At the r2SCAN meta-GGA level, hP12-WB2 shows a bulk modulus of 337 GPa. Experiment gives it a bulk modulus of 349 GPa (powder, ultrasonic). According to HSE06 hybrid DFT, wurtzite CdS (P63mc) has a bulk modulus of 59 GPa. In the lab, it shows a bulk modulus of 62 GPa. At the DFT (PBEsol) level, sursassite Mn2Al3Si3O11(OH)3 shows a bulk modulus of 139 GPa. According to PET-MAD, Reuss's bound at 300 K, on a structure that the potential relaxed and DFT didn't, diamond cubic Si (Fd-3m) has a bulk modulus of 85 GPa. When it is measured, the bulk modulus is 100 GPa (single crystal, 298 K, from single-crystal elastic constants). At the PET-OMat, Reuss's bound at 300 K, on a structure that the potential relaxed and DFT didn't level, Ni3P (I-4) shows a bulk modulus of 197 GPa. Measurements on it find a bulk modulus of 195 GPa (295 K, synchrotron XRD in a diamond anvil cell with neon). According to r2SCAN, Reuss's bound at 300 K, blue gold (AuIn2) has a bulk modulus of 61 GPa. According to SCAN, rock-salt CrN has a bulk modulus of 282 GPa. Experiment gives CrN (Fm-3m) a bulk modulus of 257 GPa (powder, 300 K, synchrotron X-ray diffraction in a large-volume press). According to vdW-DF3-opt2, AlB2-type CrB2 has a bulk modulus of 267 GPa. Experiment gives it a bulk modulus of 230 GPa (powder, high-pressure X-ray diffraction). According to vdW-DF3-opt2, Reuss's bound, as under hydrostatic pressure, NbSe3 (P21/m) has a bulk modulus of 44 GPa. At the HSEsol level, cubic NaClO3 shows a bulk modulus of 28 GPa. In the lab, it shows a bulk modulus of 25.58 GPa (cubic, 298 K, adiabatic, from single-crystal constants, ultrasonic pulse). At the MS2 level, zinc-blende CdSe (F-43m) shows a bulk modulus of 51 GPa. In experiments on CdSe (wurtzite, P63mc), the bulk modulus is 53 GPa. At the SCAN level, rhombohedral B4C (R-3m) shows a bulk modulus of 238 GPa. Experimentally, it has a bulk modulus of 233.3 GPa (rhombohedral boron carbide, ceramic, 300 K, resonant ultrasound spectroscopy).